We ran DFT-r2SCAN on cubic Hf₄Ni₂O in Fd3̄m and found that its enthalpy of formation is -1.10 eV/atom. When TiMoTe4 in Pmn21 is calculated with r2SCAN+D4, the enthalpy of formation is -0.48 eV/atom. When tetragonal Mg₁₁As₄Se₅ in I4̄m2 is calculated with DFT-r2SCAN, the enthalpy of formation is -1.10 eV/atom. When orthorhombic Hf₃Au₄Sn₄ in Pmn2₁ is calculated with DFT-r2SCAN, the enthalpy of formation is -0.34 eV/atom. We ran DFT-r2SCAN on WReAlSi in P4/nmm and found that its enthalpy of formation is -0.30 eV/atom. When tetragonal Mo₃SiB₂ in I4̄m2 is calculated with DFT-r2SCAN, the enthalpy of formation is -0.47 eV/atom. When monoclinic Sr₂Ca₂NiFeMo₂O₁₂ in P2₁/c is calculated with DFT-r2SCAN, the enthalpy of formation is -2.54 eV/atom. We ran DFT-r2SCAN on rhombohedral Ba₃PbBi₄O₁₂ in R3̄ and found that its enthalpy of formation is -1.77 eV/atom. We ran DFT-r2SCAN on Sr32RhSn15 in Im-3m and found that its enthalpy of formation is -0.68 eV/atom. When triclinic Sm₃Sc(HO₂)(SeO₄)₄(OH)₃·4H₂O in P1 is calculated with r2SCAN+rVV10, the enthalpy of formation is -1.58 eV/atom. We ran DFT-r2SCAN on monoclinic Sc₄TiTa₂N₈ in C2/m and found that its enthalpy of formation is -1.81 eV/atom. When Na4B3C21 in Amm2 is calculated with DFT-r2SCAN, the enthalpy of formation is -0.10 eV/atom. As measured, Ca2Si (Pnma) has a formation enthalpy of -168 kJ/mol (powder, 298 K, Knudsen effusion mass spectrometry and microbalance). When orthorhombic Ca₂Si is calculated with DFT-r2SCAN, the enthalpy of formation is -0.55 eV/atom. We ran DFT-r2SCAN on rhombohedral La₃YRu₆Os₂ in R3̄m and found that its enthalpy of formation is -0.15 eV/atom. We ran DFT-r2SCAN on rhombohedral Zn₂Sn₅Te₈ in R3̄m and found that its enthalpy of formation is -0.28 eV/atom. When monoclinic Ir₂PtIn₂S₂ in C2/m is calculated with DFT-HSE06, the enthalpy of formation is -0.51 eV/atom. When monoclinic ZnNiSi₂O₆ in C2/c is calculated with r2SCAN+U, the enthalpy of formation is -2.46 eV/atom. When CsCa3O in P4mm is calculated with DFT-r2SCAN, the enthalpy of formation is -1.20 eV/atom. When hexagonal Hf₁₈C₁₂Te₅ in P6̄2m is calculated with DFT-r2SCAN, the enthalpy of formation is -0.95 eV/atom. When orthorhombic Ag in Amm2 is calculated with r2SCAN+rVV10, the enthalpy of formation is 0.08 eV/atom. We ran DFT-r2SCAN on orthorhombic NiSeS in Imma and found that its enthalpy of formation is -0.32 eV/atom. We ran DFT-PBEsol on tetragonal Hf₃NbN₄ in I4/mmm and found that its enthalpy of formation is -1.71 eV/atom. When monoclinic BiMg₂AlMo₆O₂₄ in Pc is calculated with DFT-r2SCAN, the enthalpy of formation is -2.17 eV/atom. We ran r2SCAN+rVV10 on rhombohedral HgZn₃TeSe₃ in R3m and found that its enthalpy of formation is -0.59 eV/atom. We ran DFT-r2SCAN on monoclinic Y₂CrO₆ in P2₁/m and found that its enthalpy of formation is -3.04 eV/atom. When IrCu3H6 in Im-3m is calculated with r2SCAN+rVV10, the enthalpy of formation is 0.11 eV/atom. We ran DFT-HSE06 on monoclinic Cs₂GeTeSe₂ in C2/m and found that its enthalpy of formation is -0.92 eV/atom. When cubic Li₇AsO₂ in Fd3̄m is calculated with DFT-r2SCAN, the enthalpy of formation is -1.38 eV/atom. We ran DFT-HSE06 on triclinic Lu₄Sc₄GaAl₇O₂₄ in P1̄ and found that its enthalpy of formation is -3.33 eV/atom. Experiment gives Ti6O11 (P-1) a formation enthalpy of -5248.1 kJ/mol (298 K). When monoclinic Ti₆O₁₁ in C2/m is calculated with DFT-r2SCAN, the enthalpy of formation is -3.21 eV/atom. When tetragonal TaPd₃Au₄ in P4mm is calculated with DFT-r2SCAN, the enthalpy of formation is -0.19 eV/atom. In the lab, YbCl2 (Pbca) shows a formation enthalpy of -800 kJ/mol (298 K). When tetragonal YbCl₂ in P4₂/mnm is calculated with DFT-HSE06, the enthalpy of formation is -2.51 eV/atom.